Computed values

| Compound | Space group | System | measured | Theory | Remark | Result |
|---|---|---|---|---|---|---|
| CaPbCl4 | P4/nmm | - | - | LDA | doubtful: it includes the strain energy of another functional's geometry | formation enthalpy -1.74 eV per atom |
| Ni2RuIrSi4 | Pm, No. 6 | - | - | SevenNet-0 (machine-learned potential) | - | arithmetic mean of the Voigt and Reuss shear moduli 50.32 GPa; Young's modulus E in the Hill approximation 138.7 GPa |
| L12 Al3Lu | - | with the lattice vectors of LuGa3 | unstrained Al3Lu (Pm-3m): band gap = 0 eV (a metal, no gap) | rSCAN | - | theoretical band gap 0.00 eV |
| Ge3Si5 | R3m | - | - | PBE | - | formation enthalpy 0.02 eV per atom |
| Nb3TaS8 | R3m, No. 160 | - | - | LDA | - | K_0 63 GPa |
| Ni4SiGe3 | P2_1/m, No. 11 | +1.6% biaxial strain parallel to (010) | - | LDA | - | atomic volume 12.6 Å³ per atom |
| Ge9Si | R3m, No. 160 | -1% biaxial strain parallel to (0001) | - | GFN1-xTB (tight binding) | doubtful: the gap is so narrow that the bands may be crossed or inverted | theoretical band gap 0.06 eV |
| molybdenum(IV) telluride (MoTe2) | - | free-standing 2D crystal, uniaxial strain ε_yy = -0.8%, y in-plane and ⊥ shortest lattice vector | - | HSE06@PBE | - | theoretical minimum vertical band gap 1.781 eV |
| Mn8Zr3Si | P3m1, No. 156 | non-spin-polarized | - | PBE | - | theoretical band gap 0.00 eV |
| Cs2GeI6 | Fm-3m, No. 225 | with the lattice vectors of Cs2SnI6 | - | PBEsol | doubtful | arithmetic mean of the Voigt and Reuss shear moduli 2.37 GPa; Young's modulus E in the Hill approximation 6.43 GPa; c11 8.30 GPa; c12 7.17 GPa; c44 5.47 GPa; Poisson's ratio ν_H in the Hill approximation 0.358 |
| MnCdSSe | Cm, No. 8 | (001) in-plane biaxial strain of -1.5%, no out-of-plane cell relaxation | - | PBEsol | - | theoretical band gap 0.23 eV |
| MgBaLi4Si2 | Pmm2, No. 25 | -3.6% biaxial strain parallel to (100) | - | PBEsol+D3 | doubtful: the average over energy may be far from the value at the Fermi level itself, and can even change the other way | near-Fermi-level density of states (DOS, window half-width ≈ 0.2 eV) 0.162 states/eV per atom |
| anti-NiAs-type niobium(III) nitride | - | - | NbN (phase not stated): formation enthalpy = -1.2304 eV/atom (298 K) | AM05 | - | formation enthalpy -1.31 eV per atom |
| Sn2Mn3V3 | Pm, No. 6 | at a pressure of 7.5 GPa | - | AM05 | - | magnetization M 0.39 μB/atom |
| PbTiSr2O6 | I4/m, No. 87 | - | - | PBEsol | doubtful | hole effective mass m_h* harmonically averaged over directions 2.322 m_0 |
| AuCoSn2 | P3m1 | - | - | PET-OMat-S (machine-learned potential) | without LO-TO splitting | highest phonon wavenumber at q = 0 (without LO–TO splitting) 212 cm^-1 |
| Ni4PdCo5 | P3m1, No. 156 | -2.25% biaxial strain parallel to (0001) | - | EAM (force field) | - | atomic volume 11.2 Å³ per atom |
| caesium aluminate (CsAlO2) | Fd-3m, No. 227 | - | - | LDA | - | theoretical minimum vertical band gap 4.359 eV |
| CaHfCd6 | P4/mmm | - | - | PET-OMat-S (machine-learned potential) | - | atomic volume 23.1 Å³ per atom |
| HfSnO4 | P-42_1m, No. 113 | - | - | PET-MAD-S 1.6+D3(BJ) (machine-learned potential) | - | K_0 219 GPa |
| AgCsO | I4/mmm, No. 139 | initial space group I-4m2 | - | HSE06@PBE | - | theoretical band gap 2.95 eV |
| MoNbSi4 | Cmme, No. 67 | - | - | PET-OMAD-S (machine-learned potential) | - | formation enthalpy -0.57 eV per atom |
| NiTiSi2 | P4/mmm, No. 123 | - | - | PBE | without LO-TO splitting | highest phonon wavenumber at q = 0 (without LO–TO splitting) 392 cm^-1 |
| Tl2CdSe2O6 | R-3m | - | - | PW91 | - | theoretical minimum vertical band gap 3.049 eV |
| ZrSi2O6 | C222, No. 21 | +1.2% biaxial strain parallel to (001) | - | HSE06@PBE | - | theoretical minimum vertical band gap 7.005 eV |
| Cu2AsCl | P3m1 | +2% biaxial strain in the (0001) plane, other dimensions held | - | PBE | - | near-Fermi-level density of states (DOS, window half-width ≈ 0.2 eV) 0.417 states/eV per atom; mean Fermi speed 4.461 10⁵ m/s |
| AlTlH4 | P4/mmm, No. 123 | - | - | SevenNet-l3i5 (machine-learned potential) | - | atomic volume 12.7 Å³ per atom |
| AlGaAsSb | Pmm2, No. 25 | - | - | PBE | - | lowest optical phonon frequency at Γ (imaginary shown as negative) 66.98 cm^-1 |
| SbTaBi2I2 | P-6m2, No. 187 | - | - | PBE+D3(BJ) | - | atomic volume 28.4 Å³ per atom |
| InB7P8 | P-6m2, No. 187 | - | - | vdW-DF-cx | doubtful: it includes the strain energy of another functional's geometry | formation enthalpy 0.30 eV per atom |
| cubic vacancy-ordered double perovskite rubidium hexaiodotellurate(IV) | - | - | - | TPSS | - | atomic volume 47.6 Å³ per atom |
| alpha-gallium mononitride | - | at a pressure of 3 GPa | GaN (P63mc) at ambient pressure: volume = 11.52 Å³/atom (diffraction) | r²SCAN | - | atomic volume 11.2 Å³ per atom |